Computed values

| crystal | space group | case | theory | remark | result | lab value |
|---|---|---|---|---|---|---|
| rock-salt strontium monosulfide | Fm-3m, No. 225 | - | PET-OMat-S (machine-learned potential) | - | volume 27.9 Å3/atom | volume = 27.26 Å³/atom (diffraction) |
| tetragonal Na<sub>2</sub>SrSnTe<sub>4</sub> | I-42m, No. 121 | - | HSE12s | - | calculated direct band gap 1.163 eV | - |
| tetragonal In<sub>2</sub>GeTe | I-42d, No. 122 | ε<sub>biax</sub> = +1.6% in the (001) plane, all other strains zero | r²SCAN | without LO-TO splitting | highest Γ-point phonon frequency 232 cm^-1 | - |
| tetragonal NaCdP | P4/nmm, No. 129 | - | PET-OMAD-S (machine-learned potential) | without LO-TO splitting | highest Γ-point phonon frequency 279 cm^-1 | - |